DFT results

Within DFT-r2SCAN, Ni5Ge (Cmme, no. 67) is found to have an E_f of -0.12 eV per atom.
A thin (11-20)-oriented layer of Ca2SF2 (about 10 Å thick (on the ordered crystal's own axes)) was studied in HSEsol, where its theoretical direct gap E_g,dir equals 4.010 eV.
Within DFT-PBEsol, MoNb5 (Cmmm, no. 65) is found to have a volume per atom of 17.0 A^3/atom.
Within r²SCAN+rVV10, a (101) slab of ordered PbS0.5Se0.5 (I41/amd, no. 141) (10.7 Å film) is found to have a theoretical energy band gap of 1.29 eV. In experiments on bulk PbS0.5Se0.5 (alloy, Fm-3m), the band gap is 0.33 eV (300 K).
Within MACE-MPA-0 (machine-learned potential), a (110) slab of RuMn4Hf5 (P4/mmm, no. 123) (6.7 Å film) is found to have a surface formation energy of 2.00 J m⁻².
A thin (100)-oriented layer of Ni5Pd4Fe4 (about 9 Å thick (on the ordered crystal's own axes), with Co for the outermost Fe) was studied in HISS (remark: doubtful: the cells may be in different spin or electronic states, so their differences needn't come from the stated change), where its electron work function equals 4.37 eV.
A sheet of Tl2ReBr6 (C2/m) (1 layer) was studied in r²SCAN+rVV10 (remark: not the ground state), where its energy of cleavage equals 0.22 J m⁻².
SnMgCa (Pnma, no. 62) was studied in DFT (LDA), where its DOS within ~0.4 eV of E_F equals 0.192 states/eV per atom.
Within DFT-PBEsol, a (11-20) slab of BiSnAuNi (P3m1, no. 156) (4.2 Å film) is found to have a surface formation energy of 0.73 J m⁻².
Within DFT (LDA), ScPS4 (P-1, no. 2) is found to have a reciprocal of the direction-averaged inverse hole effective mass of 1.344 m_e.
A (110) slab of GaO (Imm2, no. 44) (11.5 Å film) was studied in DFT-HSE06, where its theoretical energy band gap equals 0.00 eV.
Within r²SCAN+rVV10, Al7Co2Mn6Ge (I4mm, no. 107) (middle pair) (remark: doubtful: it includes the strain energy of another functional's geometry) is found to have an energy change ΔE on forming the pair from isolated defects of 0.090 eV.
The Al_B defect in Ca3BSbO3 (P63/mmc, no. 194) (1 in 6) was studied in PET-OMat-S (machine-learned potential), where its substitution energy E_sub equals 0.92 eV.
The Y_Ba defect in CoBaNaH6 (F-43m, no. 216) (1 in 4) was studied in DFT-HSE06, where its theoretical HOMO-LUMO gap equals 0.000 eV.
The (010) surface of Sc2PtSn (P21/m) (4.4 Å film) was studied in MGGAC, where its EA equals 3.87 eV.
Within PET-MAD-S 1.6 (machine-learned potential), Nb2SnPb3 (Fdd2) is found to have a bulk modulus B_0 of 85 GPa.